Q: What does PET-MAD-S 1.6 (machine-learned potential) give for SrI2 [Pnma] (+1.5% uniaxial strain along [100])?
A: The total energy per atom referenced to zero strain is 0.667 meV per atom and the uniaxial stress (tension positive) is 0.321 GPa.

Task: estimate the MACE-MPA-0 (machine-learned potential) result for orthorhombic CsYOS [Pmm2].
Answer: formation energy -2.10 eV/atom

Q: What does PET-OMat-S (machine-learned potential) give for Fe2WMoO8 [P2] (-0.8% biaxial strain in the (010) plane)?
A: The total energy per atom referenced to zero strain is 0.984 meV per atom and the avg. in-plane stress (+ = tension) is -1.655 GPa.

Q: What does PET-OMAD-S+D3(BJ) (machine-learned potential) give for hexagonal InTe (indium monotelluride) [P6₃/mmc]?
A: The V/N is 32.9 Å³/atom.
As measured, InTe (Fm-3m) has a volume of 29.22 Å³/atom (diffraction).

Task: estimate the r²SCAN result for rock-salt CsF [Fm-3m].
Answer: calculated Eg^dir 6.202 eV

Q: What does vdW-DF-cx give for Mg4PbSi [R3m]?
A: The formation energy is 0.04 eV/atom.

Task: estimate the AM05 result for hexagonal ZrMoCS [P-6m2] (+1% equibiaxial strain in (0001)).
Answer: N(E) within ~0.4 eV of EF 0.518 states/eV per atom

Q: What does GGA-PBEsol give for InAl2As3 [P3m1]?
A: The V/N is 24.6 Å³/atom.

Q: What does r²SCAN+rVV10 give for tetragonal Ba₂ZnN₂ [I4/mmm]?
A: The calculated band gap is 0.63 eV.

Task: estimate the PET-OMAD-S+D3(BJ) (machine-learned potential) result for trigonal GaAl₃N₄ [P3m1] (+1.6% strain along the [0001] axis, no transverse cell relaxation).
Answer: total energy per atom referenced to zero strain 3.052 meV per atom and uniaxial stress (tension positive) 5.822 GPa

Q: What does GGA-PBEsol give for Ag3CuCo2Sn2 [Amm2] (-3% uniaxial strain along [100])?
A: The magnetization M is 0.23 μB/atom.

Task: estimate the GGA-PBE result for trigonal MnNiAs₂ [P-3m1] ((0001)-plane biaxial strain: -3.6%, cell clamped out of plane) (remark: not the ground state).
Answer: magnetization M 0.49 μB/atom

Task: estimate the GGA-PBEsol result for Hf2SnSiO8 [I-4m2].
Answer: formation energy -2.78 eV/atom

Task: estimate the GGA-PBE result for a 2D sheet of Ge₂SSe (+2.4% in-plane biaxial strain).
Answer: E_vac − E_CBM 3.47 eV

Q: What does GGA-PBE give for orthorhombic ScNbO₄ (scandium niobate) [Cmmm] ((010)-plane biaxial strain: +2.4%, cell clamped out of plane)?
A: The average nearest-neighbor distance is 2.038 Å, the minimum first-shell coordination distance d_min of Nb is 1.995 Å and the longest center-to-vertex distance in the Nb coordination polyhedron is 2.048 Å.

Q: What does GGA-PBEsol give for MoReS2Te2 [Imm2] (+1.2% biaxial strain in the (001) plane)?
A: The N(E) within ~0.4 eV of EF is 0.433 states/eV per atom, the total energy per atom referenced to zero strain is 1.790 meV per atom and the avg. in-plane stress (+ = tension) is 0.912 GPa.

Task: estimate the TPSS result for trigonal LaLuO₃ (lanthanum lutetium oxide) [P3m1] ((0001)-plane biaxial strain: +2.4%, cell clamped out of plane).
Answer: total energy per atom referenced to zero strain 17.21 meV per atom and avg. in-plane stress (+ = tension) 7.787 GPa

Task: estimate the r²SCAN result for CdHgAsBr [R3m] (-3.6% uniaxial strain along [0001]).
Answer: total energy per atom referenced to zero strain 5.973 meV per atom and uniaxial stress (tension positive) -1.658 GPa

Task: estimate the GGA-PBEsol result for monoclinic WP₂ (tungsten diphosphide) [C2/m] (+1% equibiaxial strain in (100)).
Answer: N(E) within ~0.2 eV of EF 0.270 states/eV per atom, total energy per atom referenced to zero strain 3.481 meV per atom and avg. in-plane stress (+ = tension) 3.907 GPa

Task: estimate the PBE+D3(BJ) result for rhombohedral SbScSe₂Te [R3m] (lattice parameters set to SbGaSe₂Te values).
Answer: average electron effective mass 0.53 m_e

Q: What does HSE06@PBE give for 8H-zinc sulphide (-3% equibiaxial strain in (0001))?
A: The calculated Eg^dir is 3.420 eV.
In the lab, unstrained ZnS (8H, P63mc) shows a band gap of 3.83 eV.

Task: estimate the GGA-PBE result for beta-copper mercury iodide [I-42m] (+2.4% axial strain in the [110] direction).
Answer: lattice parameter a 6.236 Å, unit cell dimension c 12.74 Å, theoretical density 5.603 g cm⁻³, average nearest-neighbor distance 2.678 Å, minimum first-shell coordination distance d_min of Cu 2.638 Å and longest center-to-vertex distance in the Cu coordination polyhedron 2.651 Å
In experiments on unstrained Cu2HgI4 (tetragonal (red), I-42m), the density is 6.116 g/cm³. In experiments on unstrained Cu2HgI4 (β, I-42m), a = 6.08, c = 12.218 Å.

Q: What does r²SCANh give for monoclinic TiO₂ (titanium dioxide) [C2/c]?
A: The calculated band gap is 4.95 eV.
Measurements on TiO2 (phase not stated) find a band gap of 3.0 eV (bulk).

Q: What does revPBE give for monoclinic Al₄P₃As [Cm]?
A: The directionally averaged hole effective mass (harmonic mean) is 0.329 m_e.